Simulation summary

WZ indium monophosphide; DFT (PBEsol) (remark: without LO-TO splitting); highest-frequency Γ mode without LO–TO splitting 326 cm-1 [measured: InP (zinc blende (B3), F-43m): highest zone-centre phonon 306.9 cm⁻¹ (confocal micro-Raman)]
tetragonal Ni2SrGe2 [I4/mmm, #139]; RPBE; computed energy gap 0.00 eV [measured: band gap 0 eV (ThCr2Si2 type, a metal, no gap)]